First-principles data

According to GGA-PBEsol, B2 AlNi has an elastic constant C44 of 127.8 GPa, a Poisson's ratio (Hill average) of 0.305, a longitudinal speed of sound in a polycrystal of 6.781 km/s, a transverse speed of sound in a polycrystal of 3.590 km/s and an elastic Debye temperature of 525.0 K. Measurements on it find a C44 of 112.1 GPa (B2) and a Poisson's ratio of 0.313 (polycrystal, 295 K).
At the PET-OMat-S (machine-learned potential) level, Li3As (P63/mmc) shows an elastic constant C44 of 21.41 GPa.
According to PET-MAD-S 1.6 (machine-learned potential), MoW2HfN4 (P-3m1) has an elastic constant C44 of 252.9 GPa, a Poisson's ratio (Hill average) of 0.248, a longitudinal speed of sound in a polycrystal of 6.373 km/s, a transverse speed of sound in a polycrystal of 3.687 km/s and an elastic Debye temperature of 557.7 K.
At the GGA-PBE level, Au shows an elastic constant C44 of 29.33 GPa. Experiment gives it a C44 of 43.6 GPa (single crystal, 298 K).
According to SevenNet-l3i5 (machine-learned potential), NaYGe2O6 (P4/mmm) has an elastic constant C44 of 107.4 GPa, a Poisson's ratio (Hill average) of 0.258, a longitudinal speed of sound in a polycrystal of 7.548 km/s, a transverse speed of sound in a polycrystal of 4.310 km/s and an elastic Debye temperature of 646.0 K.
According to PET-OMat-S+D3(BJ) (machine-learned potential), In4Te2SeS (P3m1) has an elastic constant C44 of 7.93 GPa.
At the PET-MAD-S 1.6 (machine-learned potential) level, Al2GaSb3 (P3m1) shows an elastic constant C44 of 22.85 GPa.
According to PET-MAD-S 1.6 (machine-learned potential), Sn5C4Ge (R3m) has an elastic constant C44 of 44.27 GPa.
According to SevenNet-l3i5 (machine-learned potential), Hg2SSe (P3m1) has an elastic constant C44 of 10.98 GPa.
At the PET-MAD-S 1.6 (machine-learned potential) level, Zn3Se2Te (P3m1) shows an elastic constant C44 of 23.33 GPa.
According to GGA-PBE, rocksalt LuS has an elastic constant C44 of 19.64 GPa.
At the MACE-MPA-0 (machine-learned potential) level, SnCdAu2Li4 (R3m) shows an elastic constant C44 of 16.69 GPa.
At the PET-OMat-S (machine-learned potential) level, Zn3Mg3S5Se (P3m1) shows an elastic constant C44 of 18.84 GPa, a Poisson's ratio (Hill average) of 0.324, a longitudinal speed of sound in a polycrystal of 5.327 km/s, a transverse speed of sound in a polycrystal of 2.719 km/s and an elastic Debye temperature of 322.6 K.
According to PET-OMat-S+D3(BJ) (machine-learned potential), Ga4Te2SeS (P3m1) has an elastic constant C44 of 7.99 GPa and a Poisson's ratio (Hill average) of 0.260.
At the PET-OMAD-S (machine-learned potential) level, Ta6CN2 (P312) shows an elastic constant C44 of 154.5 GPa, a Poisson's ratio (Hill average) of 0.284, a longitudinal speed of sound in a polycrystal of 5.309 km/s, a transverse speed of sound in a polycrystal of 2.918 km/s and an elastic Debye temperature of 409.2 K.
According to PET-OMat-S (machine-learned potential), Zn3Cd3MgSe7 (R3m) has an elastic constant C44 of 16.54 GPa, a Poisson's ratio (Hill average) of 0.323, a longitudinal speed of sound in a polycrystal of 3.863 km/s, a transverse speed of sound in a polycrystal of 1.977 km/s and an elastic Debye temperature of 220.5 K.
According to PET-MAD-S 1.6 (machine-learned potential), Ge3Si3N8 (R3) has an elastic constant C44 of 116.5 GPa, a Poisson's ratio (Hill average) of 0.269, a Vickers hardness (empirical estimate) of 20.15 GPa, a longitudinal speed of sound in a polycrystal of 9.428 km/s, a transverse speed of sound in a polycrystal of 5.304 km/s and an elastic Debye temperature of 806.0 K.
According to MACE-MPA-0+D3(BJ) (machine-learned potential), AlScO3 (R3c) has an elastic constant C44 of 105.7 GPa, a Poisson's ratio (Hill average) of 0.259, a longitudinal speed of sound in a polycrystal of 8.916 km/s, a transverse speed of sound in a polycrystal of 5.085 km/s and an elastic Debye temperature of 786.6 K. In experiments on AlScO3 (Pnma), the longitudinal speed of sound is 9.25 km/s (polycrystal, bulk density 4.15 g/cm3). In experiments on AlScO3 (perovskite, Pnma), the transverse speed of sound is 5.72 km/s (isotropic aggregate).
According to GGA-PBEsol, Sc2BAlN4 (P4/mmm) has an elastic constant C44 of 166.4 GPa, a Poisson's ratio (Hill average) of 0.207, a longitudinal speed of sound in a polycrystal of 10.09 km/s, a transverse speed of sound in a polycrystal of 6.131 km/s and an elastic Debye temperature of 950.3 K.
According to MACE-MPA-0 (machine-learned potential), Al3CuPtIr (P4mm) has an elastic constant C44 of 91.09 GPa.
According to GFN1-xTB (tight binding), wurtzite AlAs has an elastic constant C44 of 22.02 GPa, a Poisson's ratio (Hill average) of 0.320, a Vickers hardness (empirical estimate) of 4.138 GPa, a longitudinal speed of sound in a polycrystal of 5.155 km/s, a transverse speed of sound in a polycrystal of 2.651 km/s and an elastic Debye temperature of 316.9 K. Experimentally, AlAs (F-43m) has a longitudinal speed of sound of 5.7 km/s (approximate, derived from GaAs/AlAs superlattice line frequencies with elastic model, along growth axis, Raman folded acoustic phonons). Experimentally, AlAs (sphalerite, F-43m) has a microindentation hardness of 5 GPa (50 g load) and a Debye temperature of 417 K. Experimentally, AlAs (zincblende, F-43m) has a Poisson's ratio of 0.26.
At the GGA-PBE level, HgZnS2 (P3m1) (using the CdHgS2 cell parameters) shows an elastic constant C44 of 18.75 GPa, a Poisson's ratio (Hill average) of 0.236, a longitudinal speed of sound in a polycrystal of 3.297 km/s, a transverse speed of sound in a polycrystal of 1.938 km/s and an elastic Debye temperature of 214.4 K.
At the PET-MAD-S 1.6 (machine-learned potential) level, AgIr8La3 (R3m) shows an elastic constant C44 of 45.50 GPa.
According to r²SCAN, cubic CsGeCl3 (Pm-3m) has an elastic constant C44 of 13.28 GPa, a Poisson's ratio (Hill average) of 0.266, a longitudinal speed of sound in a polycrystal of 3.893 km/s, a transverse speed of sound in a polycrystal of 2.197 km/s and an elastic Debye temperature of 236.3 K.
At the SevenNet-l3i5 (machine-learned potential) level, GaAlCdTe4 (I-4) shows an elastic constant C44 of 20.99 GPa, a Poisson's ratio (Hill average) of 0.258, a longitudinal speed of sound in a polycrystal of 2.917 km/s, a transverse speed of sound in a polycrystal of 1.667 km/s and an elastic Debye temperature of 170.4 K.
At the PET-MAD-S 1.6 (machine-learned potential) level, Co2NCl (P-4m2) shows an elastic constant C44 of 17.43 GPa, a Poisson's ratio (Hill average) of 0.375, a longitudinal speed of sound in a polycrystal of 5.352 km/s, a transverse speed of sound in a polycrystal of 2.392 km/s and an elastic Debye temperature of 347.0 K.
According to SevenNet-l3i5 (machine-learned potential), Co7W (P4/mmm) has an elastic constant C44 of 147.5 GPa.
At the MACE-MPA-0 (machine-learned potential) level, MnFePd3Ni3 (P4mm) shows an elastic constant C44 of 105.9 GPa.
At the SevenNet-0 (machine-learned potential) level, KGeI2Br (P4/mmm) shows an elastic constant C44 of 6.77 GPa, a Poisson's ratio (Hill average) of 0.277, a longitudinal speed of sound in a polycrystal of 2.870 km/s, a transverse speed of sound in a polycrystal of 1.595 km/s and an elastic Debye temperature of 156.3 K.
At the MACE-MPA-0 (machine-learned potential) level, BiBa2ScO6 (P4/mmm) shows an elastic constant C44 of 57.82 GPa.
At the PET-OMAD-S (machine-learned potential) level, MoP (P-6m2) shows an elastic constant C44 of 161.2 GPa.
According to SevenNet-l3i5 (machine-learned potential), Sn7Si9 (R3m) has an elastic constant C44 of 21.76 GPa.